β-quartz SiO$_{2}$ | DFT (PBEsol) | volume per atom 13.9 Å³ per atom; vs observed: volume = 13.23 Å³/atom (diffraction)
Hg1 Te1 [P6$_{4}$22, hexagonal] | DFT-LDA (remark: without LO-TO splitting) | highest optical phonon frequency at Γ 157 cm^-1; vs observed: Hg1 Te1 (zinc blende, F-43m): highest zone-centre phonon = 116 cm⁻¹ (film, 1.5 K, resonant Raman scattering)
Ba3SiO [Pm-3m] | DFT (PBE) | ΔE$_{f}$ -1.14 eV/atom
wurtzite SiGe [P63mc], at 4 GPa | r2SCAN meta-GGA | enthalpy referenced to the sphalerite-type structure 13.52 meV per atom